## PbTiSrBaO6 in #25
DFT (PBE) results
mean atomic volume: 14.7 A^3/atom

## vacancy-ordered double perovskite Rb2SnCl6 in Fm-3m, Ga substituting for Sn, 1 in 4
DFT (PBE) results
remark: doubtful: the moment doesn't fit the electron count, so bands are partly filled on this k-mesh
total magnetic moment per cell: 0.510 Bohr magnetons
largest on-site spin moment: 0.031 Bohr magnetons

## Mg3FCl5 in #156, neutral fluorine vacancy (VF), 36-site supercell
PBE+D3(BJ) results
average outward displacement of the defect's nearest neighbors: 0.085 Å
largest atomic shift in the host crystal: 0.100 Å

## PdAu in R-3m, under +0.8% of biaxial strain in the (0001) plane ({111} on the underlying cubic axes)
DFT (PBEsol) results
a-axis length: 2.840 Å
lattice parameter c: 13.61 Å

## ZnPd2Ti in #123, (1 1 0)-oriented surface, thickness t = 4.6 Å
PET-OMAD-S (machine-learned potential) results
surface energy γ: 1.34 J m-2

## rocksalt zirconium nitride in #225, carbon at the nitrogen position (CN), x_C = 12.5%
DFT (r2SCAN) results
a-axis length: 4.604 Å
doped-site bond distance d_avg, averaged over the 6 nearest neighbours: 2.277 Å
volume change per atom: 1.103 %

## Ta2F in #69, carbon at the fluorine position (CF), substituted fraction x = 1/12
DFT (PBEsol) results
substitutional energy: 5.15 eV

## Rb2PdAgF6 in I4/mmm, neutral Rb vacancy, 30-atom cell, from the pure elements
DFT (r2SCAN) results
remark: doubtful: this method may have relaxed the cell to another structure than the given one
formation energy E_f: 4.12 eV

## Pt2HgSe3 in P-3m1
DFT (r2SCAN) results
density of states within about 0.4 eV of the Fermi energy: 0.177 states/eV per atom

## beta-silicon carbide, (1 1 0)-oriented surface, d_slab = 10.8 Å, hydrogen termination
HSE06@PBE results
theoretical bandgap energy: 2.76 eV
measured: bulk SiC (β (cubic, diamond-type), F-43m): band gap 2.2 eV

## In3As2Sb in #156, (11-20)-oriented surface, thickness t = 6.6 Å
MS2 results
electron affinity (EA): 4.58 eV

## MoSeTe in #11, ultrathin sheet, number of layers: 2
PBE+D3(BJ) results
cleavage energy: 0.55 J m-2

## Mn2CaP2 in #164, (11-20)-oriented surface, thickness t = 7.5 Å
DFT (PBEsol) results
surface energy γ: 1.39 J m-2

## Co5Fe in #187
DFT (PBEsol) results
a-axis length: 2.455 Å
lattice parameter c: 12.04 Å

## cobalt aluminide, (110)-cut slab, ≈8 Å thick, Al → Ge substitution at the outermost Al sites
DFT (PBEsol) results
density of states within about 0.2 eV of the Fermi energy: 0.627 states/eV per atom

## Ga2Sc2Mg in #127, (1 0 0)-oriented surface, thickness t = 10.9 Å
DFT (PBEsol) results
remark: doubtful
density of states within about 0.2 eV of the Fermi energy: 0.899 states/eV per atom

## In2Ga2SbAsBi2 in #160
DFT (PBEsol) results
ΔHf: 0.03 eV atom⁻¹

## Ba2LaCu2TaO8 in P4/mmm
DFT (PBE) results
a-axis length: 4.005 Å
lattice parameter c: 12.25 Å
measured: a = 3.967, c = 12.052 Å (diffraction)

## NbTaC2 in #123, (1 1 0)-oriented surface, thickness t = 4.4 Å
DFT-LDA results
average nearest-neighbor distance ⟨dNN⟩: 2.119 Å
film thickness (nucleus to nucleus): 2.243 Å
closest atom–atom distance: 2.103 Å

## SnO in Pmn21, sheet, 1 layer
HSEsol results
electron affinity (EA): 2.75 eV
measured: SnO (P4/nmm): electron affinity 3.8 eV (printed film about 4 nm thick, UPS)

## Pt3Te2Se4, ultrathin sheet
rev-vdW-DF2 results
ΔHf: -0.22 eV atom⁻¹

## B27 titanium monosilicide, (0 0 1)-oriented surface, thickness t = 12.4 Å
DFT (PBEsol) results
vacuum work function: 4.13 eV

## ScInAl2N4 in Pm, Ge substituting for N (next to 3 Al and 1 In), 1 in 16
MACE-MPA-0 (machine-learned potential) results
substitutional energy: 3.93 eV

## GaB5As6 in #8
MACE-MPA-0 (machine-learned potential) results
ΔHf: 0.05 eV atom⁻¹

## 2H-silicon, neutral silicon self-interstitial (Si_i), pure-element reservoirs, 36-atom supercell
DFT-LDA results
remark: doubtful: it includes the strain energy of another functional's geometry
formation energy E_f: 3.11 eV

## Mg2ZnO3 in P-3m1, neutral Zn vacancy, 48-atom cell
PBE+D3 results
theoretical max. energy gap near EF: 3.115 eV
theoretical occupied-unoccupied gap: 0.000 eV

## bct Sn in I4/mmm, (110) surface, 15.1 Å film
PET-MAD-S 1.6 (machine-learned potential) results
surface energy γ: 0.35 J m-2
measured: Sn (phase not stated): mean surface energy 0.68 J/m² (at melting point)

## Mo2WTaP4 in #25, boron at the phosphorus position (BP) (next to 2 Mo and 4 Ta), x_B = 12.5%
DFT-LDA results
density of states within about 0.4 eV of the Fermi energy: 0.372 states/eV per atom

## GaAlInSc2N5 in #12
DFT (PBE) results
remark: doubtful
conduction-band effective mass: 0.41 m_0

## CuPt-ordered In2AsSb in #160
DFT (PBEsol) results
a-axis length: 4.459 Å
lattice parameter c: 21.89 Å

## Al2GaInN4 in #82, (1 0 0)-oriented surface, thickness t = 4.6 Å
HSEsol results
ionization potential: 4.86 eV

## tin carbide in #186, boron at the carbon position (BC) (site 2 of 3), substituted fraction x = 1/18
r²SCAN+D3(BJ) results
theoretical max. energy gap near EF: 0.857 eV
theoretical occupied-unoccupied gap: 0.000 eV